Calculated properties

Task: estimate the r2SCAN+rVV10 result for Mn2NiPd in P4/mmm (remark: doubtful: it relaxed to a cell whose proportions differ from the given one's by over 8%).
Answer: average volume per atom 14 Å^3/atom

Q: What does PET-MAD-S 1.6 (machine-learned potential) give for SnGe2 in Imma?
A: The average volume per atom is 27 Å^3/atom.

Task: estimate the PET-OMat-S (machine-learned potential) result for MnRu5Al4 in P4/mmm.
Answer: average volume per atom 13 Å^3/atom

Q: What does rVV10 give for ZrOTe in P4/nmm?
A: The average volume per atom is 21 Å^3/atom.

Q: What does PET-OMat-S (machine-learned potential) give for IrPtGe2 in P21/m?
A: The average volume per atom is 16 Å^3/atom.

Q: What does MACE-MPA-0 (machine-learned potential) give for ordered ZrSe0.5S0.5 in Imma?
A: The average volume per atom is 20 Å^3/atom.

Task: estimate the PBEsol result for Pd2AuSn4 in R-3m.
Answer: average volume per atom 22 Å^3/atom

Task: estimate the r2SCAN result for LaTaN2O in P21/m.
Answer: average volume per atom 18 Å^3/atom

Experimentally, ZrO2 (P21/c) has a volume of 11.72 Å³/atom (diffraction).
Task: estimate the r2SCAN result for zirconium oxide in C2/m.
Answer: average volume per atom 15 Å^3/atom

Task: estimate the PBEsol result for In4Bi in C2/m.
Answer: average volume per atom 27 Å^3/atom

Task: estimate the MACE-MPA-0 (machine-learned potential) result for NiIn6 in P4/mmm.
Answer: average volume per atom 24 Å^3/atom

Task: estimate the r2SCAN result for Hf4InBi in Cmmm.
Answer: average volume per atom 22 Å^3/atom

Q: What does PBEsol give for KCo2Se2 in I4/mmm?
A: The average volume per atom is 19 Å^3/atom.

Task: estimate the LDA result for SrAl2S4 in I422.
Answer: average volume per atom 22 Å^3/atom

Q: What does PBEsol give for V11Fe in Immm?
A: The average volume per atom is 13 Å^3/atom.

Task: estimate the rev-vdW-DF2 result for CaMgP2Te5Se in P1.
Answer: average volume per atom 30 Å^3/atom